With PBE, we obtain for CuAu-ordered InGaSb2 [P-4m2] a cell volume per atom of 33 Å^3/atom.

With LDA, we obtain for MgZn [P-6m2] (-0.75% biaxial strain in the (0001) plane) a cell volume per atom of 17 Å^3/atom.

Calculations on orthorhombic Al1 As1 In2 Sb2 [Imm2] with LDA yield a cell volume per atom of 29 Å^3/atom.

Calculations on tetragonal Al1 Zr1 [P4/mmm] (under uniaxial strain of -1.6% in the [001] direction) with revTPSS yield a cell volume per atom of 19 Å^3/atom.

With PBE, we obtain for 2H-ZnS a cell volume per atom of 20 Å^3/atom. Experimentally, it has a volume of 19.81 Å³/atom (diffraction).

Calculations on senarmontite (Sb2O3) (+1% (001) biaxial strain) with MACE-MPA-0+D3(BJ) (machine-learned potential) yield a cell volume per atom of 18 Å^3/atom. Measurements on unstrained Sb2O3 (Fd-3m) find a volume of 17.10 Å³/atom (diffraction).

With PBE, we obtain for tetragonal As1 In1 Ni6 [P4/mmm] (-1.2% (100) biaxial strain) a cell volume per atom of 12 Å^3/atom.

With PBE, we obtain for rock salt InN [Fm-3m] a cell volume per atom of 13 Å^3/atom. In the lab, InN (P63mc) shows a volume of 15.39 Å³/atom (diffraction).

Calculations on Co2AlNi [Pmmm] with PET-OMat-S (machine-learned potential) yield a cell volume per atom of 11 Å^3/atom.

With PBE+D3(BJ), we obtain for tetragonal Br2 O2 Pb1 Zr1 [P4mm] a cell volume per atom of 20 Å^3/atom.

Calculations on 1T-PtSe2 [P-3m1] with PBE+D3(BJ) yield a cell volume per atom of 20 Å^3/atom. In the lab, PtSe2 (P-3m1) shows a volume of 20.18 Å³/atom (diffraction).

With PBE, we obtain for MgZnIn4O8 [F-43m] (at 3 GPa) a cell volume per atom of 13 Å^3/atom.

Calculations on HgPtAs [P4/nmm] (at 1.5 GPa) with PBEsol yield a cell volume per atom of 18 Å^3/atom.

Calculations on InSb-I with PBEsol yield a cell volume per atom of 35 Å^3/atom. As measured, InSb (F-43m) has a volume of 34.12 Å³/atom (diffraction).

Calculations on In2GaN2As [Imm2] with PET-MAD-S 1.6 (machine-learned potential) yield a cell volume per atom of 18 Å^3/atom.

With PET-MAD-S 1.6 (machine-learned potential), we obtain for Ga2Al3As5 [R3m] a cell volume per atom of 23 Å^3/atom.